GaAl3As2PSb (Pm, no. 6) was studied in HSE, where its cell length a equals 7.048 Å, its b-axis lattice constant equals 4.066 Å, its lattice constant c equals 7.055 Å, its volumetric mass density equals 3.950 g cm⁻³, its ⟨d_NN⟩ equals 2.450 Å and its conventional unit cell angle β equals 109.5 deg.
BaSrMo2O8 (Pm, no. 6) (-0.8% biaxial strain in the (100) plane) was studied in GGA-PBEsol, where its computed band gap E_g equals 3.88 eV. Measurements on BaSrMo2O8 (alloy, I41/a) find a band gap of 4.71 eV (nanostructure, UV-visible absorption).
LiAgLuBiTe4 (P2/m, no. 10) was studied in MS2 (remark: doubtful: it includes the strain energy of another functional's geometry), where its Li2LuBiTe4–Ag2LuBiTe4 mixing energy (P2/m endmembers as reference) equals -20.47 meV per atom.
Mg4STe3 (Pmn2_1, no. 31) was studied in r²SCAN, where its average volume per atom equals 30.6 A^3/atom.
Within vdW-DF2, Na2YSbO4 (P2/m) is found to have a computed direct gap E_g,dir of 1.940 eV.
Within TPSS, RhNiSi4 (R-3m, no. 166) is found to have an enthalpy of formation of -0.40 eV per atom.
FrRuCl6 (R-3, no. 148) was studied in HSE12 (remark: not the ground state; doubtful), where its hole effective mass (harmonic mean over directions) equals 4.812 m_0.
KCuO (I4/mmm) was studied in r²SCAN (remark: without LO-TO splitting), where its maximum zone-center phonon frequency (no LO-TO splitting) equals 608 cm^-1.
Ag2Au (I4/mmm) (+3% biaxial strain in the (001) plane) was studied in SCAN (remark: doubtful), where its E_strain equals 6.669 meV per atom.
Within HSE, Ir6Zn3AlGa2 (Immm) is found to have a computed band gap E_g of 0.00 eV.
NbVRh2Pt2Zn2 (C222, no. 21) was studied in AM05, where its density of electronic states g(E) within roughly 0.2 eV on either side of the Fermi level equals 0.534 states/eV per atom, its spin polarization near E_F equals 33.62 % and its largest on-site spin moment equals 0.438 μ_B.
CaPdAu6 (I4/mmm, no. 139) was studied in r²SCAN, where its density of electronic states g(E) within roughly 0.2 eV on either side of the Fermi level equals 0.246 states/eV per atom.
Within M06-SX, AgAlSe2 (P-4m2, no. 115) (+2.4% biaxial strain in the (001) plane, other dimensions held) is found to have a computed band gap E_g of 1.84 eV. Experiment gives unstrained AgAlSe2 (I-42d) a band gap of 2.7 eV (powder, diffuse reflectance).
CsK2I3 (P-3m1) was studied in vdW-DF2, where its K_0 equals 12 GPa.
Zn2SnGeN4 (I-4) (+1% uniaxial strain along [001]) was studied in r²SCAN, where its average volume per atom equals 12.4 A^3/atom.
Nb3Ru (Fm-3m, no. 225) (at 5 GPa) was studied in HISS, where its density of electronic states g(E) within roughly 0.2 eV on either side of the Fermi level equals 0.467 states/eV per atom and its average band velocity magnitude at E_F equals 6.214 10⁵ m/s.